## BaSr2Ti3O9 (P-3m1), +2.25% biaxial strain in the (0001) plane, other dimensions held
DFT (r2SCAN) results
energy relative to the unstrained cell: 15.96 meV/atom
mean in-plane stress, positive in tension: 9.243 GPa

## ordered Zr<sub>0.5</sub>Ti<sub>0.5</sub>SeS (P3m1, no. 156)
PBE+D3(BJ) results
calculated band gap: 0.0 eV

## Fe1 Ni3 (R-3m, no. 166), pressure: 3 GPa
WC results
net moment: 1.1 μB per atom
lab value: Fe0.25Ni0.75 (Pm-3m) at ambient pressure: saturation moment per atom 1.22 μB (single crystal, 300 K, atomically ordered, volume magnetization)

## Al1 Co2 Ti1 (P4/mmm, no. 123), +1% biaxial strain parallel to (110)
MACE-MPA-0 (machine-learned potential) results
energy relative to the unstrained cell: 2.046 meV/atom
mean in-plane stress, positive in tension: 2.660 GPa

## WZ AlAs, using the GaAs cell parameters
DFT (PBEsol) results
lowest optical phonon at the zone centre (negative if imaginary): 67.29 cm⁻¹

## Ir1 Mn3 Mo3 Pd1 (Pm, no. 6)
DFT (PBE) results
energy of formation: 0.0 eV per atom

## ordered Ge<sub>0.25</sub>Si<sub>0.75</sub>O<sub>2</sub> (Cmmm, no. 65)
HSE06+D3(BJ) results
calculated smallest direct gap: 5.587 eV

## Co5 Mn3 (Im-3m, no. 229)
PET-OMat-S (machine-learned potential) results
shear modulus (Hill average): 83.85 GPa
Young's modulus (Hill average): 212.9 GPa
elastic constant C11: 231.4 GPa
elastic constant C12: 115.6 GPa
elastic constant C44: 107.5 GPa

## C2 Si1 Ti1 (P3m1, no. 156), pressure: 12 GPa
DFT (PBE) results
remark: without LO-TO splitting
top optical phonon: 848 cm⁻¹

## ordered Hf<sub>0.25</sub>Zr<sub>0.75</sub>O<sub>2</sub> (Pmm2, no. 25), uniaxial strain ε = -1.6% along [010]
DFT (PBEsol) results
longest distance from O to its first shell of neighbours: 2.590 Å
mean transverse strain: 0.563 %

## ZnGeAs2 (P-4m2)
PET-OMAD-S (machine-learned potential) results
volume: 22 Å³ per atom
lab value: ZnGeAs2 (I-42d): volume 22.40 Å³/atom (diffraction)

## Bi1 Sb3 Se3 Te3, two-dimensional (2D) nanosheet
GLLB-SC results
remark: doubtful
hole mass (harmonic mean over directions): 0.301 m_e

## monoclinic HfO2 (P21/c)
GW (G₀W₀@PBE) results
calculated band gap: 5.6 eV
lab value: band gap 5.7 eV (monoclinic)

## As1 Mn1 Na1 (P4/nmm, no. 129), +2.4% biaxial strain parallel to (110)
TASK results
remark: doubtful
hole mass (harmonic mean over directions): 0.463 m_e

## PbSbAsO6 (P312), +2% biaxial strain in the (0001) plane
PET-MAD-S 1.6 (machine-learned potential) results
energy relative to the unstrained cell: 10.23 meV/atom
mean in-plane stress, positive in tension: 5.854 GPa

## ordered Sc<sub>0.5</sub>In<sub>0.5</sub>N (P4/mmm, no. 123), pressure: 6 GPa
SevenNet-0 (machine-learned potential) results
bulk modulus: 206 GPa